DFT results

Formula & Symmetry & System & Functional & Result & experiment \\
\hline
CeAu2In & Fm-3m & - & r2SCAN & shear modulus 17 GPa; Young's modulus 48 GPa & - \\
Fe7O9F3 & R3 & - & r2SCAN+U & largest atomic moment 4.00 μB; magnetisation 0.29 T; lead of parallel spins over the best other order -231 meV per magnetic atom & - \\
NaCl-type AgI & - & - & an optimally tuned hybrid with spin-orbit coupling & calculated band gap 2.0 eV & AgI (phase not stated): band gap = 2.82 eV \\
MnMo2I8 & C2/m & - & r2SCAN+U+rVV10 & volume 37 Å³/atom & - \\
GdOF & R-3m & - & HSE06 & formation energy -3.9 eV/atom & formation enthalpy = -1201 kJ/mol (powder, 298 K, oxide melt drop solution calorimetry) \\
ZrTiN2I2 & Pmm2 & - & r2SCAN+rVV10 & magnetic moment 0.0 μB/atom & - \\
GaP3O9 & Cc & - & r2SCAN & magnetic moment 0.0 μB/atom & - \\
SrMnIrO6 & P312 & element: Li & the filling of voids (a learned potential's choice of filling) & Li atoms taken up per formula unit 1 & - \\
Cs2HgGePo4 & I-42m & - & r2SCAN with spin-orbit coupling & inversion energy by r2SCAN (negative if inverted) 0.76 eV & - \\
TlTmTe2 & P63/mmc & - & r2SCAN+rVV10 & bulk modulus 37 GPa & - \\
NbIBr3 & C2/m & - & r2SCAN+rVV10 & magnetic moment 0.0 μB/atom & - \\
Y2Tc3NiP4 & P-4m2 & - & HSE06 & calculated band gap 0.0 eV & - \\